Calculated properties

| Formula | Space group | Case | expt. | Functional | Remark | Calculated band gap [eV] |
|---|---|---|---|---|---|---|
| PbBeS2 | R3m, #160 | - | - | DFT (LDA) | doubtful: the gap is so narrow that the bands may be crossed or inverted | 0.12 |
| LaYAl2O6 | I-42m | +1.6% uniaxial strain along [100] | - | DFT (PBE) | - | 3.72 |
| chalcopyrite lithium aluminum ditelluride | - | - | - | HSE06@PBE | - | 3.05 |
| HfZrSnGeO8 | Pm, #6 | - | - | HSE06@PBE | - | 3.86 |
| Mo2PtAg | Pmm2, #25 | - | - | DFT (LDA) | - | 0.00 |
| scandium monophosphide (ScP) | P63mc, #186 | cell parameters taken from InP | unstrained ScP (Fm-3m): band gap = 1.1 eV | DFT (LDA) | - | 1.61 |
| LiNbO3-type zinc metagermanate | R3c, #161 | (10-10)-plane biaxial strain: +2% | - | GW (G0W0@PBE) | - | 2.54 |
| HfZr3Se8 | P-42m, #111 | - | - | DFT (PBEsol) | - | 0.43 |
| W3MoSe8 | Pmm2 | +3% uniaxial strain along [010] | - | HSE06@PBE | - | 1.40 |
| SnPbSTe | Pmn21, #31 | cell parameters taken from SnCdSTe | - | DFT (LDA) | doubtful: the gap is so narrow that the bands may be crossed or inverted | 0.07 |
| Hf3ZrS8 | C2/m, #12 | (100)-plane biaxial strain: +3% | - | HSE06@PBE | - | 1.83 |
| fluorite-type cobalt disilicide | - | shear strain of +4.5% between the [001] and [110] directions | - | DFT (r2SCAN) | - | 0.00 |
| TiNbGe2Si2 | C2, #5 | shear strain of +2.25% between the [100] and [010] directions | - | DFT (PBE) | - | 0.00 |
| GeSSe | - | nanosheet, cell parameters taken from SnSSe | - | HSE06@PBE | - | 1.10 |
| Ba2CaTi3O9 | P-3m1, #164 | - | - | DFT (r2SCAN) | - | 2.20 |
| PbCd5Se6 | P3m1, #156 | - | - | GLLB-SC | - | 1.73 |
| Fe6PtGe | P4/mmm, #123 | -2.4% strain applied along the [001] axis | - | DFT (PBE) | - | 0.00 |
| GeBi2Te4 | - | sheet, -1% uniaxial strain in its plane, at right angles to a shortest lattice vector | - | DFT (PBEsol) | - | 0.29 |
| Na3ScAs2 | Cmmm | - | - | PW91 | - | 0.00 |
| CuSbPCl | P3m1, #156 | (0001)-plane biaxial strain: -2.25% | - | PBE0 | - | 1.49 |
| Ba2BiSbO6 | R-3, #148 | biaxially strained by +1.6% in the (10-10) plane, cell otherwise fixed | - | HSE06@PBE | - | 2.83 |
| M'-YTaO4 | P2/c | - | band gap = 5.1 eV (powder, absorption edge and luminescence excitation) | DFT (r2SCAN) | - | 4.53 |
| LaYTa2O8 | C2, #5 | - | - | PBE0+D3(BJ) | - | 6.39 |
| CuPt-ordered GaAlAs2 | R3m | -1.5% uniaxial strain along [0001] | - | HSE03 | - | 1.56 |